First-principles data

At the r2SCAN level, Hf2Zr3N5 (R-3m) (+1% uniaxial strain along [010]) shows a near-Fermi-level density of states (DOS, window half-width ≈ 0.2 eV) of 0.312 states/eV per atom, an E$_{strain}$ of 1.400 meV per atom and a σ (uniaxial, tension positive) of 3.831 GPa.

According to LDA, FePtNi (P3m1) (+3% (0001) biaxial strain) has a volume per atom of 12.7 Å^3/atom.

At the r2SCAN+D3(BJ) level, Hf2CTe2 (I4/mmm) shows a formation energy from the elements of -0.66 eV per atom.

According to PBE+D3(BJ), β-tin silicon (I4$_{1}$/amd) has a near-Fermi-level density of states (DOS, window half-width ≈ 0.2 eV) of 0.342 states/eV per atom and a mean Fermi velocity ⟨v$_{F}$⟩ of 12.63 10⁵ m/s.

At the r2SCAN level, InGaSb$_{2}$ (Pmmn) shows a near-Fermi-level density of states (DOS, window half-width ≈ 0.2 eV) of 0.483 states/eV per atom.

At the HSE06@PBE level, strontium magnesium fluoride (SrMgF$_{4}$) (Cmc2$_{1}$) shows a calculated E$_{gap}$ of 8.83 eV.

According to PBEsol, LaTaN$_{2}$O (Fmmm) (uniaxial [010] strain of +2%, laterally clamped) has a calculated minimum direct energy gap of 0.744 eV. Measurements on unstrained LaTaN2O (alloy, Imma) find a band gap of 2.0 eV (optical measurement).

According to LDA, BP (P63/mmc) (remark: doubtful: it includes the strain energy of another functional's geometry) has an energy relative to wurtzite of 1175 meV per atom.

At the GLLB-SC level, Ge3SSeTe (P3m1) ((11-20) plane strained biaxially by -1.5%) (remark: doubtful: the k-points may have missed a band edge, or a crossing of bands) shows a calculated E$_{gap}$ of 0.66 eV.

At the PBEsol level, ε-FeSi-type nickel monosilicide shows a volume per atom of 11.2 Å^3/atom. When NiSi (Pnma) is measured, the volume is 12.10 Å³/atom (diffraction).

According to PBE+D3(BJ), MoSSe (P-6m2) (+0.8% biaxial strain in the (0001) plane) has a volume per atom of 18.7 Å^3/atom.

At the PET-MAD-S 1.6 (machine-learned potential) level, antifluorite lithium telluride (under uniaxial strain of +2.25% in the [001] direction) (remark: without LO-TO splitting) shows a highest-frequency Γ mode without LO–TO splitting of 290 1/cm.

According to PET-OMAD-S (machine-learned potential), Rb$_{2}$HgF$_{4}$ (I4/mmm) (under an applied pressure of 2 GPa) has a volume per atom of 19.5 Å^3/atom.

According to RPBE, TaC (F-43m) has a near-Fermi-level density of states (DOS, window half-width ≈ 0.2 eV) of 0.366 states/eV per atom, a mean Fermi velocity ⟨v$_{F}$⟩ of 6.828 10⁵ m/s, a Hill shear modulus of 79.58 GPa, a VRH Young's modulus of 212.6 GPa and an energy relative to the rock-salt phase of 504.5 meV per atom. Measurements on TaC (Fm-3m) find a shear modulus of 221 GPa and a Young's modulus of 560 GPa.

According to PBE, Ru$_{2}$Ir$_{2}$Cu$_{3}$Al$_{7}$ (P4mm) (-1.2% (100) biaxial strain) has a calculated E$_{gap}$ of 0.00 eV.

At the SevenNet-0+D3(BJ) (machine-learned potential) level, In$_{4}$Se$_{3}$S (P3m1) (+2% biaxial strain parallel to (0001), zero out-of-plane strain) shows an E$_{strain}$ of 6.477 meV per atom and an average in-plane normal stress (+ tensile, − compressive) of 1.667 GPa.